First-principles data

BeZnGeSiN4 (Pmc2_1, orthorhombic); HSEsol; theoretical minimum direct energy gap 4.41 eV; ρ 5.02 g/cc
Sn3In20N24 (P31m, trigonal); DFT-HSE06; theoretical minimum direct energy gap 0.45 eV
silver tantalate (Pnma, orthorhombic); DFT-HSE06; theoretical minimum direct energy gap 3.37 eV
ZnSiN2 (P41212); DFT-r2SCAN; theoretical minimum direct energy gap 3.35 eV
ZnMg2O3 (I4/mmm, tetragonal); DFT-HSE06; theoretical minimum direct energy gap 5.20 eV
NiAs-type MgSe (P63/mmc); DFT-HSE06; theoretical minimum direct energy gap 3.48 eV; theoretical E_gap with SO coupling 3.22 eV; vs measured: MgSe (zinc blende, F-43m): band gap = 4.05 eV (300 K)
wurtzite ZnS (P63mc); DFT-HSE06; theoretical minimum direct energy gap 3.50 eV; vs measured: band gap = 3.91 eV (2H, 2 K, gap at Gamma)
ZnCd2CuS4 (I-42m, tetragonal); DFT-HSE06; theoretical minimum direct energy gap 1.02 eV
monoclinic gadolinium sesquioxide (C2/m, monoclinic); DFT-HSE06; theoretical minimum direct energy gap 5.52 eV; vs measured: optical gap = 5.1 eV (roughly, at an unstated temperature, by electron energy-loss spectroscopy, on a thinned polycrystal)
GeSb2O6 (P312, trigonal); DFT-HSE06; theoretical minimum direct energy gap 3.25 eV
hafnium(IV) oxide (Pbcn, orthorhombic); DFT-HSE06; theoretical minimum direct energy gap 6.45 eV; ρ 9.49 g/cc; ΔE vs. competing phases 22 meV per atom; vs measured: HfO2 (phase not stated): smallest direct gap = 5.9 eV, density = 10.01 g/cm³
CdSiN2 (Pna2_1, orthorhombic); DFT-HSE06; theoretical minimum direct energy gap 3.38 eV; theoretical E_gap with SO coupling 2.85 eV; ρ 5.93 g/cc; ΔE vs. competing phases 82 meV per atom